Crystal; Space group; Case; Method; Paramagnetic Curie temperature θp by energy-mapping analysis with HSE06 [K]; expt.
MnF4; I41/a; transition: either; HSE06 fit to orders; 11; MnF4 (amorphous): Curie-Weiss temperature = -10 K (90 to 295 K, magnetic susceptibility)
Mg3Ni3MnO8; R-3m; transition: Curie; HSE06 fit to orders; -23; -
V₃K₂O₈; P4bm; transition: Curie; HSE06 fit to orders; -3; Curie-Weiss temperature = -17 K (along c, from the ⁵¹V NMR shift, on a single crystal)
TiCrPdO₆; P4₂nm; transition: Curie; HSE06 fit to orders; -12; -
hexagonal InFeO₃; -; transition: Néel; HSE06 fit to orders; -1037; -
Ca2CrO4; Pna21; transition: Curie; HSE06 fit to orders; -7; -
CsCo3O6; C2/m; transition: Néel; HSE06 fit to orders; -88; -
Co₂La₂O₃Te₂; I4/mmm; transition: Néel; HSE06 fit to orders; -194; -
spinel mercury chromite; -; transition: Curie; HSE06 fit to orders; 18; Curie-Weiss temperature = -32 K (spinel)
Cr₃NaO₈; C2/m; transition: Néel; HSE06 fit to orders; -3; -
murdochite-type MnNi₆O₈; Fm3̄m; transition: Curie; HSE06 fit to orders; -324; -
O'3-NaNiO2; C2/m; transition: either; HSE06 fit to orders; 0.0; Curie-Weiss temperature = 36 K (from the magnetic susceptibility, on a powder)